PET-OMat-S (machine-learned potential) gives cubic ordered ZnS₀.₂₅Te₀.₇₅ (P4̄3m, #215) an average volume per atom of 27.1 Å³ per atom.

PBEsol predicts that orthorhombic Cr₅Co₃ intermetallic (Cmmm, #65) has an average volume per atom of 10.8 Å³ per atom.

GFN1-xTB (tight binding) gives trigonal tungsten molybdenum titanium selenide WMo₂TiSe₈ (P3m1, #156) (under uniaxial strain of +1.2% in the [112̄0] direction) (remark: doubtful: it relaxed to a cell whose proportions differ from the given one's by over 8%) an average volume per atom of 19.7 Å³ per atom.

TM gives tetragonal Hf₂VRu intermetallic (P4/mmm, #123) (remark: not the ground state) an average volume per atom of 17.2 Å³ per atom.

LDA gives tetragonal ordered Cd₀.₂₅Zn₀.₇₅O (P4̄m2, #115) (biaxial ε_∥ = -1.5%, (001) plane) an average volume per atom of 12.3 Å³ per atom.

PET-MAD-S 1.6 (machine-learned potential) predicts that Cu2HgSiSeTe3 (Cm) (Cm order with 67% unlike pairs) has an average volume per atom of 26.7 Å³ per atom.

HSE06 gives AgBGeSe4 (I-4) an average volume per atom of 23.4 Å³ per atom.

optB88-vdW predicts that Al2GeS (I-42d) has an average volume per atom of 22.5 Å³ per atom.

PBEsol gives tetragonal Ni₃In₄Sn intermetallic (P4mm, #99) an average volume per atom of 17.7 Å³ per atom.

PET-MAD-S 1.6+D3(BJ) (machine-learned potential) gives trigonal francium cesium sodium antimonide FrCsNaSb (P3̄m1, #164) an average volume per atom of 45.3 Å³ per atom.

PET-OMAD-S (machine-learned potential) gives tetragonal platinum sulfide PtS (P4₂/mmc, #131) an average volume per atom of 18.3 Å³ per atom. When it is measured, the volume is 18.36 Å³/atom (diffraction).

PET-MAD-S 1.6 (machine-learned potential) predicts that Ca3Cu2O5 (Immm) (+0.5% biaxial strain in the (010) plane) has an average volume per atom of 12.2 Å³ per atom.

LDA predicts that RbLi3S2 (C2/m) (+1.5% biaxial strain in the (100) plane) has an average volume per atom of 19.5 Å³ per atom.

PET-OMat-S (machine-learned potential) predicts that orthorhombic ordered K₀.₂Na₀.₈Cl (Immm, #71) has an average volume per atom of 25.1 Å³ per atom.

SOGGA predicts that trigonal Ca₂Ni₃CuSiGe (P3m1, #156) has an average volume per atom of 16.9 Å³ per atom.

r2SCAN gives tetragonal TaMn₄Al₃ intermetallic (P4/mmm, #123) (remark: doubtful: the run may have ended in a false, metastable or unconverged electronic or spin state) an average volume per atom of 13.5 Å³ per atom.

r2SCAN+D3(BJ) predicts that trigonal ordered In₀.₅Al₀.₅S₀.₂₅Te₀.₇₅ (P3m1, #156) has an average volume per atom of 31.1 Å³ per atom.

PBEsol predicts that CaK2Se2 (P-3m1) has an average volume per atom of 30.5 Å³ per atom.

Stillinger-Weber (force field) gives orthorhombic ordered HgSe₀.₁₂₅Te₀.₈₇₅ (Pmm2, #25) an average volume per atom of 33.0 Å³ per atom.

HSE06 gives Mg3Hg2S3Te2 (I-4m2) an average volume per atom of 27.6 Å³ per atom.

MACE-MPA-0 (machine-learned potential) gives trigonal ordered Hf₀.₅Zr₀.₅C (P3m1, #156) an average volume per atom of 12.9 Å³ per atom.

PBEsol predicts that orthorhombic ordered Mg₀.₅Cd₀.₅Se (Amm2, #38) has an average volume per atom of 28.1 Å³ per atom.

PBEsol predicts that hexagonal SrMgGa₄ intermetallic (P6̄m2, #187) has an average volume per atom of 20.6 Å³ per atom.

PET-OMat-S (machine-learned potential) predicts that tetragonal cesium scandium iodide Cs₂ScI₅ (P4/mmm, #123) (under uniaxial strain of +1.5% in the [001] direction) has an average volume per atom of 53.2 Å³ per atom.

r2SCAN predicts that orthorhombic Nb₃W₂Mo₃ intermetallic (Immm, #71) (biaxial ε_∥ = -2%, (001) plane) has an average volume per atom of 16.1 Å³ per atom.

EAM (force field) predicts that AgAuCu4 (C2/m) has an average volume per atom of 13.9 Å³ per atom.

PBEsol predicts that rhombohedral mercury zinc telluride Hg₄Zn₃Te₇ (R3m, #160) (ordered, space group R3m, 29% unlike pairs) has an average volume per atom of 31.7 Å³ per atom.

PBEsol predicts that trigonal Nb₃Mn₅Co₃Zn intermetallic (P3m1, #156) (under uniaxial strain of -0.75% in the [0001] direction) has an average volume per atom of 12.2 Å³ per atom.

r2SCAN predicts that cubic VRe intermetallic (Pm3̄m, #221) has an average volume per atom of 13.8 Å³ per atom.

PBEsol gives Cu2MnGeS4 (I-42m) (+1% biaxial strain in the (001) plane) an average volume per atom of 18.7 Å³ per atom.

SCAN+rVV10 gives AuCu3-type PuAl₃ (remark: not the ground state) an average volume per atom of 18.8 Å³ per atom.

LDA gives hexagonal molybdenum sulfide MoS₂ (P6̄m2, #187) an average volume per atom of 17.6 Å³ per atom. When MoS2 (R3m) is measured, the volume is 17.61 Å³/atom (diffraction).